Simulation summary

crystal & space group & case & experiment & functional & remark & result \\
\hline
Sr$_{24}$AlSb$_{8}$O$_{3}$(BO$_{3}$)$_{7}$ & P-6m2 & - & - & r2SCANh & - & net magnetization 0.00 μB/atom \\
SrTcP & P4/nmm & - & - & r2SCAN+rVV10 & the magnetic order is undecided & net magnetization 0.16 μB/atom \\
Ba$_{4}$Sn$_{11}$OsO$_{16}$ (barium tin osmium oxide) & P1 & (011) surface & - & DFT-r2SCAN & - & specific surface energy 0.40 J/m^2 \\
LuO$_{2}$H & R-3m & - & - & an estimate of Ce³⁺'s light (r2SCAN+U ΔSCF and a learned potential's force constants, scaled to measurement) & - & estimated Ce³⁺ 5d→4f emission energy 2.48 eV \\
MgBe$_{15}$Te$_{8}$S$_{8}$ & C2 & - & - & r2SCANh & - & volume 18.6 Å^3/atom \\
(101)-oriented intermetallic FeAl$_{3}$ surface & P4$_{2}$/mnm & spin-restricted & - & DFT-r2SCAN & may be polar & specific surface energy 2.04 J/m^2 \\
Mo$_{2}$SeS$_{3}$ & P3m1 & - & Mo2SeS3 (alloy, P63/mmc): optical gap = 1.79 eV (1 layer, photoluminescence) & G0W0 with the Bethe-Salpeter equation (from r2SCAN) & estimated for the indirect exciton, with the direct one at 1.47 eV & computed E$_{g}$^opt (G0W0+BSE) 1.03 eV \\
ScZr$_{2}$Si$_{2}$ (scandium zirconium silicide) & P4/mbm & - & - & r2SCAN+rVV10 & the magnetic order is undecided & maximum local moment m$_{max}$ 0.18 Bohr magnetons; magnetization 0.10 T; absolute spin polarisation at the Fermi level 12 % \\
(111)-oriented TiO$_{2}$-II surface & Pbcn & - & TiO2 (rutile, P42/mnm): mean surface energy = 2.2 J/m² (anhydrous surface) & r2SCAN+rVV10 & - & specific surface energy 1.28 J/m^2 \\
Zr$_{3}$ZnN (zirconium zinc nitride) & Cmcm & (130) surface & - & DFT-r2SCAN & on (130), with the saddle 0.30 eV below the gas & r2SCAN activation energy for H$_{2}$ dissociation from the gas phase 0 eV \\
YCoSi (yttrium cobalt silicide) & P4/nmm & - & - & DFT-r2SCAN & - & G 61 GPa; Young's modulus (Y) 152 GPa \\
GaN (gallium nitride) & - & vanadium-on-gallium substitution & - & the study of a defect in HSE06 (with r2SCAN's lattice and size correction) & - & donor level below the CBM (HSE06) 1.45 eV; HSE06 trap depth of the deepest defect level, relative to the nearest band edge 1.45 eV \\